K3Ta2AsSe11 (Cc, monoclinic) by r2SCAN -> lattice constant a 15.061 Å, lattice constant b 13.208 Å, lattice constant c 10.045 Å, cell angle β 99.93 degrees
L21 Ni2HfAl by r2SCAN -> formation energy -0.6 eV/atom [experimental value: formation enthalpy -232.8 kJ/mol (high-temperature direct synthesis calorimetry)]
fluorite-type AuGa2 by MS2 -> bulk modulus 89 GPa
anglesite (lead sulfate) (Pnma, orthorhombic) by HSEsol (remark: of the electrons alone, at long wavelengths) -> refractive index 1.85, birefringence 0.0205 [experimental value: refractive index 1.89 (anglesite, at 589 nm), size of the birefringence 0.017 (anglesite, single crystal, at 589 nm, natural gem crystal)]
uranium nitride (Fm-3m, cubic) by vdW-DF2 -> lattice constant a 5.028 Å [experimental value: a = 4.88 Å (face-centred cubic)]
LiYbW2O8 (P2/c) by PBE+D3 -> lattice constant a 4.972 Å, lattice constant b 5.919 Å, lattice constant c 10.869 Å, cell angle β 114.69 degrees
cubic boron arsenide by PBEsol, at 300 K with vibrations, on the crystal relaxed again in that -> volume 14 Å³/atom [experimental value: volume 13.63 Å³/atom (diffraction)]
CuCd(SeO3)2 (P21/c, monoclinic) by PBE0 -> calculated band gap 4.8 eV
NaBa2Cu3S5 (C2/m) by r²SCAN+D4 -> lattice constant a 16.446 Å, lattice constant b 5.493 Å, lattice constant c 10.362 Å, cell angle β 98.45 degrees
iron(II) iodide (P-3m1, trigonal) by PBE+D3 (remark: D3 may have made this false; in its own antiferromagnetic order) -> magnetic moment 0.0 μB/atom
LaNi (Cmcm, orthorhombic) by HSE06 -> formation energy -0.3 eV/atom [experimental value: formation enthalpy -49.6 kJ/mol (298 K, high temperature calorimetry)]
tetragonal iron telluride (P4/nmm, tetragonal) by r²SCAN+D3 (remark: D3 may have made this false) -> volume 25 Å³/atom [experimental value: FeTe (P63/mmc): volume 17.67 Å³/atom (diffraction)]
hexagonal yttrium orthoaluminate by vdW-DF2 -> lattice constant a 3.518 Å, lattice constant c 11.625 Å [experimental value: a = 3.678, c = 10.52 Å (hexagonal)]
Co2Al5 (P63/mmc) by HSEsol -> volume 13 Å³/atom [experimental value: volume 13.67 Å³/atom (diffraction)]
B2 ZrRu by HSE06 -> formation energy -0.9 eV/atom [experimental value: formation enthalpy -0.79 eV/atom (calorimetry)]
calcite-type zinc carbonate by HSEsol -> formation energy -1.6 eV/atom [experimental value: formation enthalpy -194.2 kcal/mol, or -1.684 eV/atom (298 K)]
Fe2MnGa (Fm-3m) by PBEsol -> lattice constant a 5.607 Å
Cs2Hg3I8 (Cm, monoclinic), based on the r²SCAN-rVV10 crystal structure by G0W0@r²SCAN -> calculated least direct gap 3.36 eV
Ba5(BO3)3F (Pnma, orthorhombic) by r²SCAN+D4 -> formation energy -3.2 eV/atom
Ga2Sn2S5 (Pna21, orthorhombic), structure from r2SCAN relaxation by G0W0@r²SCAN -> calculated least direct gap 2.71 eV
ilmenite nickel titanate (R-3, rhombohedral) by HSEsol -> electronic permittivity 5.22
strontium thiogallate (Fddd, orthorhombic) by PBE -> volume 24 Å³/atom
tetragonal zircon bismuth vanadate (I41/amd, tetragonal) by BEEF-vdW -> lattice constant a 7.426 Å, lattice constant c 6.517 Å [experimental value: a = 7.3, c = 6.457 Å (zircon)]
monoclinic gallium(III) sulfide by r²SCAN+D3 (remark: the highest polar mode's) -> TO phonon at Γ 408 cm⁻¹ [experimental value: Ga2S3 (γ, F-43m): zone-centre TO phonon 9.45 THz (298 K, infrared reflectivity)]